Computed values

| crystal | symmetry | case | method | remark | result | experimental value |
|---|---|---|---|---|---|---|
| magnesium cadmium mercury telluride MgCd₂HgTe₄ | I4̄ | As at the Te position (As_Te), 1/16 substitution | r²SCAN | - | a-axis length 6.524 Å; cell parameter along the c axis 12.95 Å; ⟨dNN⟩ (dopant site, 4-fold coordination) 2.592 Å; relative change in volume per atom -1.473 % | - |
| AsCu₃Se₄ | I4̄2m | Ta at the Cu position (Ta_Cu) (site 2 of 2), 1/15 substitution | GGA-PBEsol | - | substitution energy -0.25 eV | - |
| niobium nickel silicide NbNiSi | Pnma | (001)-oriented surface, 3.5 Å thin film | vdW-DF-cx | doubtful: it includes the strain energy of another functional's geometry | E_surf 2.88 J m-2 | - |
| AgS₂Sb | Pnma | (100)-oriented surface, 6.2 Å thin film | HSE | - | theoretical Eg (direct) 0.938 eV | bulk AgS2Sb (miargyrite, monoclinic, Cc): band gap 1.72 eV (powder, diffuse reflectance spectroscopy) |
| niobium copper telluride NbCuTe₂ | P2₁/m | (001)-oriented surface, 20.6 Å thin film | HISS | - | workfunction 4.41 eV | - |
| Mo5RuAl2 | P-4m2 | Cd substituting for Al, 1 in 8 | GGA-PBEsol | - | density of states within about 0.4 eV of the Fermi energy 0.568 states/eV per atom | - |
| cubic BaO₃Sn | Pm3̄m | Co at the Sn position (Co_Sn), 1/8 substitution | GGA-PBEsol | - | theoretical widest band gap in the vicinity of the Fermi level 0.829 eV; theoretical energy separation between the highest filled and lowest empty states 0.058 eV | undoped BaO3Sn (Pm-3m): band gap 3.0 eV |
| scandium hafnium boride Sc₂HfB₆ | P6/mmm | (101̄0)-oriented surface, 4.7 Å thin film | HSE12 | - | density of states within about 0.2 eV of the Fermi energy 0.176 states/eV per atom | - |